* magnesium metasilicate (R32), -1.2% uniaxial strain along [1-100]: rigid-ion Morse (force field) volume 9.1 Å³/atom [experimental value: unstrained MgSiO3 (Pbca): volume = 10.41 Å³/atom (diffraction)]
* AgLi3Se2 (Cmme): PBEsol density 3.175 g/cm³, mean distance to the nearest neighbour 2.399 Å, lattice constant a 7.781 Å, lattice constant b 9.202 Å, lattice constant c 8.375 Å, mean distance from the Ag site to its 2 nearest neighbours 2.436 Å
* indium monoselenide, isolated sheet: rSCAN electron affinity 4.36 eV
* Cs₂Au₂Br₅Cl (Fmm2), +3% biaxial strain in the (001) plane: PET-OMat-S (machine-learned potential) volume 38.8 Å³/atom
* Tl2SeBr6 (Fm-3m): r2SCAN formation energy -0.68 eV/atom
* Ti3Nb2N5 (R-3m), -0.8% biaxial strain in the (10-10) plane: PBEsol lattice constant a 3.015 Å, lattice constant c 37.22 Å, density 6.845 g/cm³, mean distance to the nearest neighbour 2.118 Å, shortest distance from N to its first shell of neighbours 2.085 Å, longest distance from N to its first shell of neighbours 2.188 Å
* CsScBr₂Cl (P4/mmm), +2.25% biaxial strain in the (110) plane: RPBE calculated band gap 0.00 eV
* NbSiC₂ (P3m1): PET-OMat-S (machine-learned potential) (remark: without LO-TO splitting) highest zone-center phonon 702 cm-1